Be2Zn3S4Se [No. 119] by r²SCAN => m_h* (harmonic average over directions) 0.447 m_0
ZnCuPt2 [No. 139] by LDA => density of electronic states g(E) within roughly 0.2 eV on either side of the Fermi level 0.359 states/eV per atom, ⟨v_F⟩ 7.851 10⁵ m/s
MnPt5Ga4 [P4/mmm] by HSE06 => cell volume per atom 15.0 Å³ per atom
Ga3Ir3Fe3Ti2Hf [No. 44] by PET-OMat-S (machine-learned potential) => formation enthalpy -0.60 eV/atom
HfAgBaNaS4 [No. 113] by r²SCAN => effective mass of electrons 0.71 m_0
Mn3Al3SiGe2 [Fmm2] by PBEsol+DMFT => maximum long-time d-shell magnetic moment in the paramagnetic phase 0.041 Bohr magnetons, maximum equal-time d-shell moment 1.790 Bohr magnetons
Hf6ZrTiN2 [P4/mmm], P4/mmm order with 33% unlike pairs by PBEsol => cell volume per atom 17.4 Å³ per atom
AlCrLu2O6 [No. 123] by r²SCAN (remark: not the ground state) => formation enthalpy -3.09 eV/atom
γ-trititanium pentoxide by r²SCAN => cell volume per atom 10.6 Å³ per atom; vs measured: volume = 10.68 Å³/atom (300 K, diffraction)
Sb2S3 [P21/m] by r²SCAN => G_Hill 12.81 GPa, E_Hill 31.43 GPa, VRH Poisson's ratio 0.227, longitudinal acoustic velocity (polycrystalline average) 3.026 km s⁻¹, transverse elastic wave velocity in the polycrystal 1.798 km s⁻¹
Co3Cr [No. 221] by r²SCAN => B_0 293 GPa
C18H4F4N4Te4 [No. 2] by HSE06+D3 => theoretical energy gap 1.84 eV
InAu5S4 [No. 2] by PET-OMat-S (machine-learned potential) => B_0 33 GPa
NaKRbSb [No. 164] by HSE06 => theoretical energy gap 0.87 eV
Al2CuIr [No. 67], P = 1.5 GPa by optB88-vdW => cell volume per atom 13.7 Å³ per atom
CrCsAs2S7 [No. 5], at the lattice parameters of CsCrP2S7 by HSE06 => theoretical energy gap 2.55 eV
ReMoS4 [No. 187] by LAK => density of electronic states g(E) within roughly 0.2 eV on either side of the Fermi level 0.338 states/eV per atom, spin polarization around the Fermi energy 96.92 %, maximum site-projected spin moment 1.017 Bohr magnetons
MgBeZn4S6 [Cm] by PBEsol => cell volume per atom 18.8 Å³ per atom
C4H10N2O4 [No. 19] by r2SCAN+D3(BJ) => minimum optical phonon frequency ω_min at the Γ point (imaginary modes negative) 51.97 1/cm
ordered Ge0.375Sn0.375Si0.25 [No. 8], +1% (001) biaxial strain by PBEsol (remark: doubtful: the gap is so narrow that the bands may be crossed or inverted) => theoretical energy gap 0.02 eV
AuEu [No. 63], +1.6% (001) biaxial strain by PBEsol => longest Au–neighbour distance in the first coordination sphere 3.219 Å, ε_zz (z normal to the (001) plane) -1.758 %
Cu2SnTe3 [Imm2] by HISS (remark: doubtful) => theoretical energy gap 0.53 eV
Pt2Sn3S7Se3 [No. 156] by LDA (remark: doubtful: it includes the strain energy of another functional's geometry) => formation enthalpy -0.45 eV/atom
CuIn2GeO5 [No. 156] by LDA => density of electronic states g(E) within roughly 0.2 eV on either side of the Fermi level 0.371 states/eV per atom